Computed values

Eu1 Ni2 (space group No. 227) was studied in r²SCAN, where its volume equals 15.7 Å³ per atom.

C8H6BrN3S (space group P21/c) was studied in r2SCAN+rVV10, where its volume equals 11.5 Å³ per atom.

C16H14N2O3S (space group P-1) was studied in r2SCAN+rVV10, where its volume equals 9.5 Å³ per atom.

Na2 Ra1 Sn1 (space group No. 59) was studied in r²SCAN, where its volume equals 37.8 Å³ per atom.

Within r2SCAN+rVV10, As1 Br4 K1 (space group No. 15) is found to have a volume of 32.1 Å³ per atom.

Ag2 Ba3 Pd1 (space group No. 62) was studied in r²SCAN, where its volume equals 35.3 Å³ per atom.

Fe3Al2Si (space group P63/mmc) was studied in r²SCAN, where its volume equals 12.5 Å³ per atom.

Within r²SCAN, Er2(C2O4)(HPO3)2·4H2O (space group No. 2) is found to have a volume of 10.1 Å³ per atom. Measurements on it find a volume of 10.39 Å³/atom (293 K, diffraction).